{"formula": "Co2PdNi", "sg": "Cmmm", "xc": "MACE-MPA-0 (machine-learned potential)", "Hill shear modulus [GPa]": 105.1, "modulus of elasticity (Hill average) [GPa]": 267.1, "νH": 0.271, "polycrystalline longitudinal sound velocity [km s⁻¹]": 5.905, "polycrystalline shear wave velocity [km s⁻¹]": 3.309, "elastic Debye temperature θD [K]": 475.7}
{"formula": "c-silicon", "xc": "modified Tersoff (force field)", "Hill shear modulus [GPa]": 68.91, "modulus of elasticity (Hill average) [GPa]": 168.3, "energy relative to the C2/m phase [meV per atom]": -111.6, "νH": 0.221, "Vickers hardness predicted by an empirical model [GPa]": 10.41, "polycrystalline longitudinal sound velocity [km s⁻¹]": 9.097, "measured": "shear modulus 64.1 GPa, Young's modulus 165 GPa (single crystal, whisker), Poisson's ratio 0.22 (polycrystal, polysilicon), Vickers hardness 11.7 GPa (175 g load), longitudinal speed of sound 9 km/s (293 K)"}
{"formula": "Cd3SeTe2", "sg": "P3m1", "xc": "PET-OMat-S+D3(BJ) (machine-learned potential)", "Hill shear modulus [GPa]": 12.62, "modulus of elasticity (Hill average) [GPa]": 34.43, "c11 [GPa]": 63.89, "c12 [GPa]": 34.12, "c13 [GPa]": 29.25, "c33 [GPa]": 68.34}
{"formula": "ZrVGe4", "sg": "F222", "xc": "SevenNet-0 (machine-learned potential)", "Hill shear modulus [GPa]": 40.59, "modulus of elasticity (Hill average) [GPa]": 109.3}
{"formula": "Ga2AlAsSb2", "sg": "Imm2", "xc": "PET-MAD-S 1.6 (machine-learned potential)", "Hill shear modulus [GPa]": 33.28, "modulus of elasticity (Hill average) [GPa]": 83.16, "νH": 0.249, "Vickers hardness predicted by an empirical model [GPa]": 5.026, "polycrystalline longitudinal sound velocity [km s⁻¹]": 4.469, "polycrystalline shear wave velocity [km s⁻¹]": 2.583}
{"formula": "LiBi8InTe14", "sg": "P2/m", "xc": "PET-OMat-S+D3(BJ) (machine-learned potential)", "Hill shear modulus [GPa]": 19.13, "modulus of elasticity (Hill average) [GPa]": 49.74, "νH": 0.300}
{"formula": "TaNb2P3", "sg": "Amm2", "xc": "PET-OMat-S (machine-learned potential)", "Hill shear modulus [GPa]": 120.5, "modulus of elasticity (Hill average) [GPa]": 298.7}
{"formula": "Be5Pt", "sg": "F-43m", "xc": "CHGNet 0.3.0 (machine-learned potential)", "Hill shear modulus [GPa]": 46.74, "modulus of elasticity (Hill average) [GPa]": 127.5, "c11 [GPa]": 209.0, "c12 [GPa]": 128.9, "c44 [GPa]": 51.81, "νH": 0.363}
{"formula": "Ti4Nb4Si5Ge3", "sg": "Pm", "xc": "PET-OMat-S (machine-learned potential)", "Hill shear modulus [GPa]": 53.29, "modulus of elasticity (Hill average) [GPa]": 140.9, "νH": 0.322, "polycrystalline longitudinal sound velocity [km s⁻¹]": 5.831, "polycrystalline shear wave velocity [km s⁻¹]": 2.987, "elastic Debye temperature θD [K]": 395.2}
{"formula": "Ba2RuPbO6", "sg": "P4/mmm", "xc": "MACE-MPA-0 (machine-learned potential)", "Hill shear modulus [GPa]": 57.16, "modulus of elasticity (Hill average) [GPa]": 144.1, "c11 [GPa]": 187.8, "c12 [GPa]": 60.60, "c13 [GPa]": 59.55, "c33 [GPa]": 168.3}
{"formula": "BiSbSeTe2", "sg": "Pm", "xc": "PET-OMAD-S+D3(BJ) (machine-learned potential)", "Hill shear modulus [GPa]": 19.52, "modulus of elasticity (Hill average) [GPa]": 50.89}
{"formula": "RuNi5Cu", "sg": "P-6m2", "xc": "SevenNet-l3i5 (machine-learned potential)", "Hill shear modulus [GPa]": 61.70, "modulus of elasticity (Hill average) [GPa]": 166.8, "c11 [GPa]": 292.7, "c12 [GPa]": 167.1, "c13 [GPa]": 115.9, "c33 [GPa]": 307.8}
{"formula": "α-tin", "sg": "Fd-3m", "xc": "GFN1-xTB (tight binding)", "Hill shear modulus [GPa]": 17.63, "modulus of elasticity (Hill average) [GPa]": 48.09, "c11 [GPa]": 74.49, "c12 [GPa]": 50.92, "c44 [GPa]": 23.10, "νH": 0.364, "measured": "C11 69 GPa (cubic, single crystal), C12 29 GPa (diamond), C44 36.2 GPa (gray tin); Sn (I41/amd): Young's modulus 55 GPa (polycrystal, rolled), Poisson's ratio 0.36; Sn (β-Sn (white), I41/amd): shear modulus 19.9 GPa"}
{"formula": "ordered GaSb0.25As0.75", "sg": "P-43m", "case": "keeping the In4SbAs3 lattice", "xc": "GFN1-xTB (tight binding)", "Hill shear modulus [GPa]": 20.57, "modulus of elasticity (Hill average) [GPa]": 48.30, "c11 [GPa]": 47.42, "c12 [GPa]": 13.36, "c44 [GPa]": 23.33, "νH": 0.174}
{"formula": "ZrVN2", "sg": "Pmmn", "xc": "PET-OMat-S (machine-learned potential)", "Hill shear modulus [GPa]": 130.4, "modulus of elasticity (Hill average) [GPa]": 332.1, "νH": 0.273, "polycrystalline longitudinal sound velocity [km s⁻¹]": 7.826, "polycrystalline shear wave velocity [km s⁻¹]": 4.372, "elastic Debye temperature θD [K]": 664.8}
{"formula": "TlCl (thallium chloride)", "sg": "Fm-3m", "xc": "AM05", "Hill shear modulus [GPa]": 9.16, "modulus of elasticity (Hill average) [GPa]": 24.50, "c11 [GPa]": 53.18, "c12 [GPa]": 10.97, "c44 [GPa]": 4.83, "measured": "TlCl (Pm-3m): shear modulus 9 GPa, Young's modulus 24 GPa"}
{"formula": "AlFe3O6", "sg": "R3", "xc": "SevenNet-0 (machine-learned potential)", "Hill shear modulus [GPa]": 78.02, "modulus of elasticity (Hill average) [GPa]": 202.0, "c11 [GPa]": 284.2, "c12 [GPa]": 126.1, "c13 [GPa]": 99.89, "c33 [GPa]": 261.5}
{"formula": "Li4In2GaSb", "sg": "R-3m", "xc": "MACE-MPA-0 (machine-learned potential)", "Hill shear modulus [GPa]": 12.02, "modulus of elasticity (Hill average) [GPa]": 31.79, "c11 [GPa]": 56.18, "c12 [GPa]": 21.88, "c13 [GPa]": 13.33, "c33 [GPa]": 59.73}
{"formula": "CrMnSb2", "sg": "Pnnm", "xc": "SevenNet-l3i5 (machine-learned potential)", "Hill shear modulus [GPa]": 33.34, "modulus of elasticity (Hill average) [GPa]": 86.31, "νH": 0.294, "polycrystalline longitudinal sound velocity [km s⁻¹]": 3.968, "polycrystalline shear wave velocity [km s⁻¹]": 2.143, "elastic Debye temperature θD [K]": 262.2}
{"formula": "NbCo2", "sg": "Fd-3m", "xc": "r2SCAN+rVV10", "remark": "doubtful: a missing or small moment may come from starting with too little spin, or none", "Hill shear modulus [GPa]": 133.3, "modulus of elasticity (Hill average) [GPa]": 341.8, "c11 [GPa]": 411.8, "c12 [GPa]": 186.7, "c44 [GPa]": 149.2, "measured": "Young's modulus 290 GPa (nanoindentation)"}
{"formula": "HfTiIr2Si4", "sg": "Pm", "xc": "PET-MAD-S 1.6 (machine-learned potential)", "Hill shear modulus [GPa]": 43.71, "modulus of elasticity (Hill average) [GPa]": 117.7, "νH": 0.346, "polycrystalline longitudinal sound velocity [km s⁻¹]": 4.287, "polycrystalline shear wave velocity [km s⁻¹]": 2.082, "elastic Debye temperature θD [K]": 283.1}
{"formula": "InAsAl2P4", "sg": "P3m1", "xc": "PET-MAD-S 1.6 (machine-learned potential)", "Hill shear modulus [GPa]": 27.67, "modulus of elasticity (Hill average) [GPa]": 73.37, "c11 [GPa]": 109.2, "c12 [GPa]": 68.99, "c13 [GPa]": 39.40, "c33 [GPa]": 119.3}
{"formula": "BiSbSe2Te", "sg": "R3m", "xc": "LDA", "Hill shear modulus [GPa]": 27.89, "modulus of elasticity (Hill average) [GPa]": 69.42, "c11 [GPa]": 95.40, "c12 [GPa]": 25.48, "c13 [GPa]": 30.34, "c33 [GPa]": 55.61}
{"formula": "4H diamond (C)", "sg": "P63/mmc", "xc": "Tersoff (force field)", "Hill shear modulus [GPa]": 574.3, "modulus of elasticity (Hill average) [GPa]": 1189, "c11 [GPa]": 1220, "c12 [GPa]": 59.79, "c13 [GPa]": -1.72, "c33 [GPa]": 1282, "measured": "C (diamond, Fd-3m): shear modulus 535.7 GPa (298 K, isotropic average), Young's modulus 1000 GPa"}